| compound | symmetry | method | remark | result | measured |
|---|---|---|---|---|---|
| diopside (CaMgSi2O6) | C2/c | BLYP | - | static permittivity 8.9 | static permittivity = 7.16 (diopside) |
| covellite CuS | P63/mmc | vdW-DF2 | - | lattice constant a 3.932 Å; lattice constant c 17.154 Å | a = 3.77, c = 16.29 Å (covellite) |
| zero-dimensional perovskite Cs<sub>4</sub>PbBr<sub>6</sub> | R-3c, rhombohedral | HSEsol | the highest of several in any direction | LO phonon at Γ 130 cm⁻¹ | - |
| rhombohedral Bi | R-3m | PBE0 | - | isotropic shear modulus 16.3 GPa; isotropic Young's modulus 41.5 GPa; isotropic Poisson's ratio 0.276; elastic constant C11 76.3 GPa; elastic constant C12 25.5 GPa; elastic constant C13 21.0 GPa | shear modulus = 12 GPa, Young's modulus = 31.7 GPa (in tension), Poisson's ratio = 0.33 (isotropic), C11 = 63.5 GPa (trigonal, single crystal, 293 K, ultrasonic), C12 = 24.52 GPa (290 K, ultrasonic pulse echo overlap), C13 = 24.5 GPa (single crystal, 300 K) |
| MgCu2-type ScNi<sub>2</sub> | - | B3LYP | - | lattice constant a 6.924 Å | a = 6.906 Å (diffraction) |
| Ba<sub>5</sub>(BO<sub>3</sub>)<sub>3</sub>F | Pnma, orthorhombic | rVV10 | - | calculated least direct gap 3.78 eV | optical gap = 5.3 eV (orthorhombic, Sr5(BO3)3F type, single crystal, 300 K, optical absorption) |
| Cs<sub>2</sub>Ag<sub>2</sub>TiS<sub>4</sub> | P4<sub>2</sub>/mcm, tetragonal | LAK | - | lattice constant a 6.190 Å; lattice constant c 13.837 Å | a = 6.024, c = 13.566 Å (153 K, X-ray diffraction) |
| alpha-CaB<sub>4</sub>O<sub>7</sub> | - | r2SCAN+D4 | - | volume 9.8 Å³/atom | - |